At the PBEsol level, orthorhombic PdNb₃ [Cmmm, orthorhombic] shows a volume of 17 Å³/atom. According to r2SCAN, fcc Ir (+0.8% strain applied along the [110] axis) has a volume of 14 Å³/atom. Experimentally, unstrained Ir (Fm-3m) has a volume of 14.15 Å³/atom (diffraction). According to r2SCAN, tetragonal MgRuY₂ [P4/mmm, tetragonal] has a volume of 24 Å³/atom. According to MACE-MPA-0 (machine-learned potential), tetragonal CdZnGe₂Bi₄ [I4̄, tetragonal] (-3% (001) biaxial strain) has a volume of 33 Å³/atom. According to r2SCAN+SOC, hexagonal Zn₃Rh₂Ba [P6/mmm, hexagonal] has a volume of 19 Å³/atom. According to PBEsol, orthorhombic BiIn₂SbO₈ [Immm, orthorhombic] has a volume of 13 Å³/atom. At the PBEsol level, tetragonal BiIn₂Au₂Sb [P4̄m2, tetragonal] (+1% (001) biaxial strain) shows a volume of 25 Å³/atom. At the PBEsol level, tetragonal CuPt₃Mn₂ [P4/mmm, tetragonal] shows a volume of 14 Å³/atom. According to HISS, CuBi2ReO6 [C2/m] has a volume of 13 Å³/atom. At the MACE-MPA-0 (machine-learned potential) level, monoclinic Mg₂Ca₂Sr₂Sb₃As [Cm, monoclinic] shows a volume of 31 Å³/atom. At the PET-MAD-S 1.6 (machine-learned potential) level, Mg3ZnO4 [Cmmm] (-2% biaxial strain in the (001) plane) shows a volume of 9 Å³/atom. According to mBEEF, Hf2ZrSeS5 [Cm] has a volume of 24 Å³/atom. According to EAM (force field), Mg2Au2Al [C2/m] (remark: doubtful: it relaxed to a cell whose proportions differ from the given one's by over 8%) has a volume of 20 Å³/atom. At the MACE-MPA-0 (machine-learned potential) level, monoclinic TiCaSiO₅ [C2/c, monoclinic] shows a volume of 12 Å³/atom. In experiments on TiCaSiO5 (C2/c), the volume is 11.43 Å³/atom (diffraction). At the r2SCAN+rVV10 level, HfTiZrNi4Sb4 [I-4] shows a volume of 19 Å³/atom. According to HSE06, rhombohedral Sb₃Se₂ [R3̄m, rhombohedral] has a volume of 28 Å³/atom. At the MACE-MPA-0 (machine-learned potential) level, monoclinic In₂Al₂NP₂As [Pm, monoclinic] shows a volume of 21 Å³/atom. According to GAM, rhombohedral AlSc₂Rb₃Sb₃H₃ [R3, rhombohedral] has a volume of 32 Å³/atom. At the r2SCAN level, trigonal Zr₂TaSiC₄ [P3m1, trigonal] (4.5 GPa) shows a volume of 14 Å³/atom. At the rev-vdW-DF2 level, monoclinic Se₂PtS₆ [C2/m, monoclinic] shows a volume of 21 Å³/atom. According to PBEsol, wolframite NbInO₄ has a volume of 12 Å³/atom. In experiments on it, the volume is 11.96 Å³/atom (diffraction). At the MACE-MPA-0 (machine-learned potential) level, tetragonal Al₂PtNi [I4̄m2, tetragonal] shows a volume of 13 Å³/atom. According to PBEsol, tetragonal Y₂SeOF₂ [P4mm, tetragonal] has a volume of 16 Å³/atom. According to SCAN+rVV10, hexagonal Zn₄AuZr [P6/mmm, hexagonal] has a volume of 15 Å³/atom. At the PBEsol level, tetragonal TiHf₃N₄ [P4/mmm, tetragonal] shows a volume of 11 Å³/atom. At the rVV10 level, Ba4BiTeSBr [I-4m2] shows a volume of 41 Å³/atom. At the r2SCAN level, spinel MgV2O4 [Fd-3m] (+1% biaxial strain in the (001) plane) (remark: not the ground state) shows a volume of 11 Å³/atom. Experiment gives unstrained MgV2O4 (Fd-3m) a volume of 10.66 Å³/atom (diffraction). According to vdW-DF-cx, W2Al [P63/mmc] has a volume of 15 Å³/atom. According to PBEsol, NbRh [P21/m] has a volume of 15 Å³/atom. In experiments on NbRh (P4/mmm), the volume is 15.38 Å³/atom (diffraction). At the HSE06 level, tetragonal Cu₃ScY₂ [P4/mmm, tetragonal] shows a volume of 20 Å³/atom. According to PBEsol, monoclinic CsNO₂ [Cm, monoclinic] has a volume of 24 Å³/atom. At the rVV10 level, monoclinic SiGeS₂Se₂ [C2/m, monoclinic] shows a volume of 21 Å³/atom.